Simulation summary

GGA-PBE gives MnSiO4 (Cmmm) a largest spin moment on one atom of 2.559 μB.

HSE predicts that the (010) facet of BaCuF₄ (Cmc2₁, orthorhombic) (7.1 Å thick film) (remark: doubtful) has a largest spin moment on one atom of 0.831 μB.

GGA-PBE predicts that an atomically thin sheet of TiCrBr₃Cl₃ has a largest spin moment on one atom of 2.902 μB.

Measurements on Sr2NiMoO6 (I4/m) find an ordered moment of 1.92 μB (for Ni, 2 K, neutron powder diffraction). r²SCAN gives Sr2NiMoO6 (I4/m) a largest spin moment on one atom of 1.661 μB.

HSE predicts that a sheet of Ta2NbVTeSe7 has a largest spin moment on one atom of 1.967 μB.

GGA-PBE predicts that a neutral Ga vacancy in GaF3 (R-3c) (32-atom cell) has a largest spin moment on one atom of 0.485 μB.

LDA predicts that N_{O} in Zn₂HfO₄ (I4₁/amd, tetragonal) (substitution level 1/16) has a largest spin moment on one atom of 0.502 μB.

GGA-PBEsol predicts that ZnCr₂O₄ (I4₁/amd, tetragonal) has a largest spin moment on one atom of 2.698 μB.

LDA predicts that Ag_{Fe} in FeSb₃ (Im3̄, cubic) (substitution level 1/8) has a largest spin moment on one atom of 0.790 μB.

rev-vdW-DF2 predicts that an atomically thin sheet of Cr₄SO₃Br₄ has a largest spin moment on one atom of 2.924 μB.

PBE+U gives the (001) surface of rutile VO2 (P42/mnm) (4.3 Å film) a largest spin moment on one atom of 1.120 μB.

r²SCAN gives EuGaAl₂As (P3m1, trigonal) a largest spin moment on one atom of 6.787 μB.